Simulation summary

Within r²SCAN, MgCuSTe [P4/mmm, No. 123] (at 4.5 gigapascals) is found to have a lattice constant a of 3.677 Å, a lattice constant c of 5.561 Å, a density of 5.468 g/cm³, a mean distance to the nearest neighbour of 2.600 Å, a shortest distance from Mg to its first shell of neighbours of 2.600 Å and a longest distance from Mg to its first shell of neighbours of 2.780 Å.

Au3Ni4In2 [C2/m] (+1% biaxial strain in the (001) plane) was studied in vdW-DF3-opt1, where its density of states within about 0.2 eV of the Fermi level equals 0.556 states/eV per atom.

silica [P21/c, No. 14] (-2% isotropic strain within the (001) plane) was studied in PBEsol0, where its theoretical band gap equals 8.29 eV. Measurements on unstrained SiO2 (phase not stated) find a band gap of 9.0 eV (300 K).

Within GGA-PBEsol, Au6Sn5 [C2/c, No. 15] is found to have a volume of 22.1 Å³ per atom.

Cu5Sn [R32, No. 155] (strained +2.25% in shear between [1-100] and [0001]) was studied in r²SCAN, where its density of states within about 0.2 eV of the Fermi level equals 0.272 states/eV per atom, its energy relative to the unstrained cell equals 1.041 meV/atom and its shear stress equals 1.144 GPa.

Within PET-OMAD-S (machine-learned potential), alpha-TiCr2 (at 16 gigapascals) is found to have a volume of 12.1 Å³ per atom. When TiCr2 (P63/mmc) at ambient pressure is measured, the volume is 14.05 Å³/atom (diffraction).

Within SevenNet-0 (machine-learned potential), W2CoCuAl4 [R-3m, No. 166] (remark: without LO-TO splitting) is found to have a highest zone-center phonon of 304 cm⁻¹.

La4RhAg2In [R-3m] was studied in PET-OMAD-S (machine-learned potential), where its volume equals 26.1 Å³ per atom.